DFT results

DFT (PBEsol) run on InSb, slab model of the (100) surface, ca. 8 Å thick, outermost antimony exchanged for arsenic finished: workfunction = 4.34 eV
DFT (PBEsol) run on Mn₆Ni₁₆P₇ [Fm3̄m], C-for-P substitution (site 1 of 2), 1 out of 7 finished: lattice constant a = 10.74 angstrom, average bond length at the dopant site (8 nearest neighbors) = 2.082 angstrom, per-atom volume change ΔV/V0 = -2.776 %
HSE06 hybrid DFT run on β-Si₃N₄, (0001) surface, 5.9 Å thin film finished: E_vac − E_CBM = 3.43 eV; vs experimental value: Si3N4 (amorphous): electron affinity 2 eV
revPBE run on MgSc₂Ga₂ [P4/mbm] finished: computed band-gap energy = 0.00 eV
r2SCAN meta-GGA run on Ba₂OI₂ [Ibam], P-for-O substitution, 1 out of 10 finished: energy of substitution = 5.78 eV
DFT (PBEsol) run on MgSnP₂ [I4̄2d], neutral Mg vacancy, supercell size: 32 atoms (remark: doubtful: the moment doesn't fit the electron count, so bands are partly filled on this k-mesh) finished: computed largest spacing between adjacent energy levels near the Fermi level = 1.098 eV, computed E_gap (HOMO-LUMO) = 0.000 eV
DFT (PBE) run on HfO2 [P42/nmc], (100) surface, 9.0 Å film finished: specific surface energy = 1.43 J m-2
PET-OMat-S (machine-learned potential) run on CrMoN2 [P63/mmc] finished: incompressibility = 345 GPa
DFT (PBEsol) run on InGaPSb [R3m] finished: lattice constant a = 4.214 angstrom, unit cell dimension c = 21.12 angstrom
DFT (PBE) run on cubic ZnS, (1 1 0) surface, 7.7 Å thin film finished: ionization potential = 6.09 eV; vs experimental value: ionisation energy 7.5 eV ((110) face, photoemission)
DFT (PBEsol) run on TaNbCN [Pmm2], neutral N vacancy, supercell size: 32 atoms, reference: pure elements finished: defect formation energy = 3.66 eV
HSEsol run on Al₂CS [R3m], (112̄0) surface, 13.8 Å thin film finished: computed band-gap energy = 1.58 eV
DFT (PBEsol) run on ordered Hg₀.₅Zn₀.₅S [P3m1], (112̄0) surface, 5.9 Å thin film finished: E_vac − E_CBM = 4.16 eV
MS2 run on ZrNiAl [P6̄2m] finished: density of electronic states g(E) within roughly 0.4 eV on either side of the Fermi level = 0.545 states/eV per atom
DFT (PBEsol) run on CoNiCu2Al6 [P3m1], neutral Al vacancy (next to 3 Cu and 3 Ni), 30-atom cell, from the pure elements finished: defect formation energy = 2.35 eV
r2SCAN meta-GGA run on SrCu₄As₂ [R3̄m], Y-for-Sr substitution, 1 out of 4 finished: lattice constant a = 4.144 angstrom, unit cell dimension c = 23.23 angstrom, average bond length at the dopant site (14 nearest neighbors) = 3.241 angstrom, per-atom volume change ΔV/V0 = -2.476 %
DFT (PBEsol) run on TaTiHf₄Nb₂Si₈ [Cmmm] finished: atomic volume = 16.0 Å^3/atom
HSE06 hybrid DFT run on fcc Sr, (0 0 1) surface, 12.0 Å thin film (remark: doubtful: the step to a band edge, which was taken from another method's bands, may not hold here) finished: computed band-gap energy = 0.00 eV; vs experimental value: bulk Sr (fcc, Fm-3m): band gap 0 eV (a metal, no gap)
DFT (PBEsol) run on rock-salt InN [Fm-3m], neutral N vacancy, 32-atom cell, N-rich (remark: doubtful) finished: defect formation energy = 1.47 eV
LAK run on ordered In₀.₅Ga₀.₅N [P4̄m2], neutral Ga-on-In antisite defect, supercell size: 32 atoms, reference: pure elements (remark: doubtful: it includes the strain energy of another functional's geometry) finished: defect formation energy = -1.01 eV
r2SCAN meta-GGA run on NbMo [Cmmm], (010) surface, 9.1 Å film finished: density of electronic states g(E) within roughly 0.2 eV on either side of the Fermi level = 0.901 states/eV per atom
r2SCAN meta-GGA run on Mo2S2SeTe [P3m1], neutral Se vacancy (site 2 of 2), 36-atom cell, from the pure elements (remark: doubtful: it includes the strain energy of another functional's geometry) finished: defect formation energy = 2.91 eV
SevenNet-0 (machine-learned potential) run on MgLu₂Ga [Fm3̄m], (1 1 0) surface, 10.0 Å thin film finished: specific surface energy = 0.70 J m-2
DFT (PBEsol) run on CoPt, slab model of the (110) surface, ca. 11 Å thick, outermost platinum exchanged for palladium finished: net magnetization = 1.13 Bohr magnetons per atom